Simulation summary

compound & symmetry & system & method & remark & valence band maximum below the vacuum level [eV] & experiment \\
\hline
CuBO2 & I-42d & (110) surface, 6.1 Å film & PBEsol & - & 5.32 & - \\
SnGe$_2$ & Imma & (110) surface, 11.9 Å film, hydrogen-capped & HSEsol & doubtful: this k-mesh is coarse for a metal & 4.81 & - \\
Sb$_6$S$_4$Te$_5$ & - & $\mathrm{Te_{S}}^{0}$ center (site 1 of 4) in a sheet, 30-atom cell & MS0 & doubtful & 4.99 & - \\
ZrTiI4 & - & neutral Zr vacancy in a sheet, 36-atom cell & HISS & - & 5.08 & - \\
Rb$_2$CdF$_2$Cl$_2$ & I4/mmm & (100) surface, 6.9 Å film & LDA & - & 5.86 & - \\
InGa$_5$Se$_2$S$_4$ & Cm & 2D form, 1 layer & HSE12 & doubtful & 6.89 & - \\
PtSn$_2$Nb$_2$S$_{10}$ & Cm & 2D form, 2 layers & LDA & - & 6.03 & - \\
sigma-Ni2P2O7 & P21/c & (010) surface, 9.8 Å film & r²SCAN+rVV10 & not the ground state & 7.03 & - \\
MnPt$_2$Se$_6$ & C2/m & 2D form, 1 layer & LDA & - & 5.55 & - \\
GaAl$_4$PAs$_4$ & Cm & (010) surface, 4.0 Å film & PBEsol & - & 5.65 & - \\
wolframite-type InNbO$_4$ & - & (010) surface, 5.8 Å film & HSE06 & - & 8.22 & - \\
GeSc$_2$Te$_4$ & I$\bar{4}$m2 & (100) surface, 5.8 Å film & r2SCAN & - & 5.08 & - \\
MgZn$_2$S$_2$Te & Imm2 & (100) surface, 4.0 Å film & LDA & - & 5.63 & - \\
ZrS$_2$ & P2$_1$/m & (100) surface, 14.4 Å film & optB88-vdW & - & 6.27 & ZrS2 (P-3m1): ionisation energy 6.9 eV (single crystal, (001) face, photoemission threshold) \\
CsKO & C2/m & (001) surface, 6.8 Å film & GAM & - & 2.05 & - \\
SnGeTe$_2$ & Cm & (010) surface, 10.7 Å film & HSE06 & - & 4.72 & - \\